First-principles data

compound, space group, case, method, computed band gap [eV], experimental value
platinum disulfide, No. 164, "ultrathin sheet, 1 layer", PBE+D3(BJ), 1.79, "PtS2 (P-3m1): optical gap 1.6 eV (nanostructure, 1 layer)"
Al2GaP2As, No. 156, "(11-20) surface, 7.8 Å film", GGA-PBEsol, 1.14, -
Sc2CS, No. 156, "(11-20) surface, 5.6 Å film", HSE, 1.69, -
Ga3AlN3P, No. 8, "(010) surface, 8.3 Å film", HSE, 2.30, -
Na2Au2PbGe, Cm, "(010) surface, 9.3 Å film", r²SCAN, 0.00, -
gallium telluride, -, ultrathin sheet, BLYP, 1.34, -
wurtzite cadmium oxide, -, -, HSE03, 0.90, "CdO (rock-salt, Fm-3m): band gap 0.8 eV (298 K, indirect)"
Sn3Se5S, No. 146, -, HSE06@PBE, 1.09, "Sn3Se5S (alloy, P-3m1): optical gap 1.41 eV (300 K, piezoreflectance)"
SnPbGe2Si20, No. 1, -, HSE, 0.73, -
C11b niobium disilicide, No. 139, -, GGA-PBE, 0.00, "NbSi2 (P6222): band gap 0 eV (a metal, no gap)"
ScB5N6, Amm2, -, DFT-LDA, 2.27, -
ordered Mg0.5Zn0.5O, No. 156, "(11-20) surface, 8.2 Å film", GGA-PBE, 2.08, Mg0.5Zn0.5O (alloy): band gap 4.5 eV (film)